crystal  space group  theory  result  measured
chalcopyrite AgAlS2  -  revTPSS  volume 21.2 Å³/atom  volume = 20.80 Å³/atom (diffraction)
perovskite NaOsO3  -  rVV10  spin moment of Os 0.83 μB  ordered moment = 1 μB (for Os, by neutrons and x-rays)
CaMg2Bi2  P-3m1  vdW-DF3-opt2  lattice constant a 4.746 Å; lattice constant c 7.623 Å  a = 4.724, c = 7.651 Å (173 K, diffraction)
Li2SO4·H2O  P21  MS2  volume 10.3 Å³/atom  volume = 10.33 Å³/atom (diffraction)